| Compound | Symmetry | System | Theory | Remark | Result | experimental value |
|---|---|---|---|---|---|---|
| LiAu2 | #227 | at the lattice parameters of LiPt2 | DFT (PBEsol) | - | DOS within ~0.2 eV of EF 0.238 states/eV per atom | - |
| Fe2Co2Pd3 | #160 | - | DFT (PBEsol) | - | unit-cell parameter a 2.668 angstrom; c-axis length 43.42 angstrom; mass per unit volume 10.21 g/cc; average nearest-neighbor distance 2.485 angstrom; shortest Pd nearest-neighbour distance 2.595 angstrom; largest Pd–ligand distance in the first coordination shell 2.805 angstrom | - |
| rocksalt strontium oxide | - | - | optPBE-vdW | - | cell volume per atom 17.6 Å³/atom | volume = 17.18 Å³/atom (diffraction) |
| Ca3Al2P4 | C2/c | - | DFT (r2SCAN) | - | E_form -1.19 eV/atom | - |
| RuIrCo | #25 | - | TPSS | doubtful | E_form 0.08 eV/atom | - |
| SrCa2Pd9 | #166 | - | DFT (r2SCAN) | doubtful: the average over energy may be far from the value at the Fermi level itself, and can even change the other way | DOS within ~0.4 eV of EF 0.595 states/eV per atom | - |
| C12H8AgN5O3 | C2 | - | HSE06+D3(BJ) | - | electron effective mass 2.38 m0 | - |
| Sc3Au4 | #139 | - | hybrid DFT (HSE06) | - | E_form -0.75 eV/atom | - |
| ZrNiAgSi2 | #119 | - | DFT (PBEsol) | - | calculated band gap 0.00 eV | - |
| Sr2ErPt4Ga3 | #115 | - | SevenNet-l3i5 (machine-learned potential) | - | stiffness matrix element C44 19.24 GPa; Poisson's ratio νH in the Hill approximation 0.408; longitudinal sound speed in the polycrystalline material 3.348 km s⁻¹; aggregate shear-wave velocity VS 1.318 km s⁻¹; elastic-constant Debye temperature TD 159.6 K | - |
| La3RhTe2 | #139 | - | PET-OMat-S (machine-learned potential) | without LO-TO splitting | top zone-centre optical mode 137 1/cm | - |
| C14H14N4O6 | #2 | +3% uniaxial strain parallel to [100] | r2SCAN+D3(BJ) | - | ⟨ε⊥⟩ -0.813 % | - |
| Sc2CoCrO6 | R-3 | - | DFT (PBEsol) | - | cell volume per atom 9.9 Å³/atom | - |
| ilmenite nickel titanate | #148 | - | r2SCANh | - | highest spin moment of any atom 1.699 Bohr magnetons | ordered moment = 2.25 μB (powder, for Ni, neutron diffraction) |
| AgVF6 | #148 | - | PET-MAD-S 1.6+D3(BJ) (machine-learned potential) | - | Voigt–Reuss–Hill shear modulus 8.14 GPa; Young's modulus E in the Hill approximation 21.95 GPa; stiffness matrix element C11 41.86 GPa; stiffness matrix element C12 14.39 GPa; stiffness matrix element C13 18.30 GPa; stiffness matrix element C33 31.52 GPa | - |
| MnPt7 | #139 | +0.5% uniaxial strain parallel to [110] | PBEsol+DMFT | - | calculated band gap 0.00 eV | - |
| HfZr2Pd4Ge2Si2 | #71 | - | DFT (PBEsol) | - | frequency of the lowest Γ-point optical mode (negative values denote imaginary frequencies) 67.64 1/cm | - |
| La2AgAs2O | #12 | +1.6% strain along [001], no Poisson relaxation | MACE-MPA-0+D3(BJ) (machine-learned potential) | - | strain-induced change in total energy 1.756 meV atom⁻¹; uniaxial normal stress (compression negative) 1.593 GPa | - |
| TcPt3O6 | Cmmm | +1.5% biaxial strain in the (010) plane | r2SCAN+SOC | - | DOS within ~0.2 eV of EF 0.298 states/eV per atom; strain-induced change in total energy 6.300 meV atom⁻¹; mean in-plane stress (negative in compression) 5.948 GPa | - |
| LuCuBi2 | #129 | at the lattice parameters of LuCuSb2 | AM05 | - | DOS within ~0.2 eV of EF 0.253 states/eV per atom | - |
| AuCuO2 | #166 | - | DFT (PBEsol) | - | DOS within ~0.2 eV of EF 0.472 states/eV per atom; average band velocity magnitude at EF 3.424 10⁵ m/s | - |
| Cu3Co4Ni5 | Pmm2 | at 5 GPa | DFT (r2SCAN) | - | unit-cell parameter a 3.412 angstrom; lattice parameter b 3.543 angstrom; c-axis length 10.59 angstrom; mass per unit volume 9.338 g/cc; average nearest-neighbor distance 2.442 angstrom; shortest Co nearest-neighbour distance 2.420 angstrom | - |
| Ru4CoPt3Al8 | #139 | - | PET-OMat-S (machine-learned potential) | without LO-TO splitting | top zone-centre optical mode 419 1/cm | - |
| Fe3Se4 | C2/m | -2% uniaxial strain along [100] | PET-OMat-S (machine-learned potential) | - | cell volume per atom 16.3 Å³/atom | unstrained Fe3Se4 (C2/m): volume = 17.70 Å³/atom (diffraction) |